DFT results

With HSE06@PBE, we obtain for Zn4SSeTe2 [P3m1] a computed band gap of 1.15 eV.
Calculations on BiAlO$_3$ [No. 160] with HSE yield a computed band gap of 3.95 eV.
With HSE, we obtain for LaCl$_3$ [No. 176] (on the lattice of LaBr3) a computed band gap of 5.41 eV. As measured, LaCl3 (hexagonal, P63/m) has a band gap of 7.0 eV (single crystal, Ce-doped).
With PBEsol0, we obtain for ScGa2AlO6 [R3] (-3% biaxial strain in the (0001) plane, other dimensions held) a computed band gap of 7.39 eV.
With GW (G₀W₀@PBE), we obtain for SnSi7 [P-43m] a computed band gap of 0.63 eV.
Calculations on ScNiAs [F-43m] with HSE yield a computed band gap of 0.72 eV.
With mBJ, we obtain for SiGeO4 [P21/c] a computed band gap of 4.89 eV.
Calculations on Ta$_2$Si$_4$C$_5$ [No. 166] with r²SCAN yield a computed band gap of 0.00 eV.
With r²SCAN, we obtain for Sc2InAlN4 [P2/m] (-3% biaxial strain in the (010) plane) a computed band gap of 1.79 eV.
Calculations on Ga$_2$TeSe [No. 160] with GW (G₀W₀@PBE) yield a computed band gap of 0.81 eV. In experiments on GaTe0.5Se0.5 (alloy, monoclinic, C2/m), the band gap is 1.8 eV (nanostructure, photoluminescence).
With HSE, we obtain for Ge2Sb2Te5 [Cm] (-3% uniaxial strain along [001]) a computed band gap of 0.00 eV. Measurements on Ge2Sb2Te5 (hexagonal) find an optical gap of 0.5 eV (degenerate p-type, Burstein-Moss shifted).
Calculations on SrCaO2 [P4/mmm] with r²SCAN yield a computed band gap of 3.86 eV.